Calculated properties

## ordered ZnS0.5Te0.5 (R3m), (11-20)-oriented surface, film thickness 8.1 Å
HSE06@PBE results
computed band gap: 2.70 eV
lab value: bulk ZnS0.5Te0.5 (alloy): band gap 2.36 eV

## CaRuCoSi2 (I-4m2), (100) surface, 6.0 Å film
HSE06 results
computed band gap: 0.00 eV

## Cr4N (Fdd2), (110)-oriented surface, film thickness 9.4 Å
GAM results
computed band gap: 0.00 eV

## RhSbS (P213)
sX-LDA results
computed band gap: 1.24 eV

## NaCN4H3O (Pmma)
r²SCAN+D3(BJ) results
computed band gap: 4.98 eV

## thallous bromide (P63/mmc)
HSE06 results
computed band gap: 2.96 eV
lab value: TlBr (Pm-3m): band gap 2.7 eV

## Tl2TiO3 (Pnma), (100)-oriented surface, film thickness 12.6 Å
HSE06 results
remark: doubtful: the cells may differ in a second way, such as a distortion that only some of them made, so their differences needn't come from the stated change
computed band gap: 3.28 eV

## Hf2AlSi2 (Immm), (100)-oriented surface, film thickness 3.8 Å
r²SCAN+rVV10+SOC results
computed band gap: 0.00 eV

## gallium orthotantalate (Pna21), (010)-oriented surface, film thickness 9.3 Å
HSE06 results
computed band gap: 4.89 eV
lab value: bulk GaTaO4 (P2/c): band gap 4.61 eV (powder, diffuse reflectance)

## RbKNaSb (F-43m), (110)-oriented surface, film thickness 5.8 Å
HISS results
computed band gap: 0.61 eV

## Cu4In3Sn3BiSb (Pm)
HSE06 results
computed band gap: 0.00 eV

## zinc(II) oxide (Pbca), (001)-oriented surface, film thickness 8.4 Å
HSE06 results
computed band gap: 2.80 eV
lab value: bulk ZnO (hexagonal): band gap 3.2 eV (300 K, direct)

## CuInSn2 (P4/mmm)
AM05 results
computed band gap: 0.00 eV

## Ba8Pt3Pd2 (C2/m), (110)-oriented surface, film thickness 15.3 Å
HISS results
computed band gap: 0.00 eV

## Fe3InSn2 (Cmmm)
r²SCAN+rVV10 results
remark: not the ground state
computed band gap: 0.00 eV

## Sr6RhSb2 (P-62m), (10-10)-oriented surface, film thickness 15.0 Å
r2SCAN results
computed band gap: 0.00 eV

## CoPt2Ni3 (P3m1), (11-20)-oriented surface, film thickness 3.9 Å
r2SCAN results
computed band gap: 0.00 eV

## TaNbWSi6 (Fmm2)
optB88-vdW results
computed band gap: 0.00 eV

## Sc2AsSb (P4/mmm), (110) surface, 11.2 Å film
HSE06 results
remark: doubtful
computed band gap: 0.34 eV

## SrB2PbS6 (P-1)
HSE06 results
computed band gap: 1.16 eV

## SnTe3 (P4/mmm), (110)-oriented surface, film thickness 15.7 Å
r²SCAN+rVV10 results
computed band gap: 0.00 eV

## YZn3 (Pnma), (001) surface, 14.9 Å film
HSE06 results
computed band gap: 0.00 eV

## Fe2Pd8Sb (C2/m), (001)-oriented surface, film thickness 11.8 Å
PBEsol results
computed band gap: 0.00 eV

## CdMn2Br6 (P-31m), free-standing 2D crystal, number of layers: 2
PBEsol+DMFT results
computed band gap: 3.55 eV

## Ti4MnRh3 (P4/mmm), (110)-oriented surface, film thickness 6.3 Å
HSE06 results
computed band gap: 0.00 eV

## ordered MgSe0.25Te0.75 (R3m)
MS0 results
computed band gap: 2.79 eV

## SrLa4Ag5 (P4/mmm), (110)-oriented surface, film thickness 10.7 Å
HISS results
computed band gap: 0.00 eV

## MoSi2O6 (C2/c)
HSE06 results
computed band gap: 1.23 eV

## Cu2CdHfS4 (Fmm2)
PBEsol results
remark: doubtful: it relaxed to a cell whose proportions differ from the given one's by over 8%
computed band gap: 1.21 eV

## Ba2Ca2Ag4Te3SF4 (I4mm)
DD-r²SCANH results
computed band gap: 2.39 eV

## silver nickel oxide (C2/c), (001)-oriented surface, film thickness 5.0 Å
HSE06 results
computed band gap: 1.25 eV

## SnSi2Se6 (C2/c)
M06-SX results
computed band gap: 2.51 eV